Calculated properties

Within PBEsol, wurtzite CdO (P6<sub>3</sub>mc, no. 186) is found to have a cell volume per atom of 16.2 Å³ per atom. Experiment gives CdO (Fm-3m) a volume of 12.95 Å³/atom (diffraction).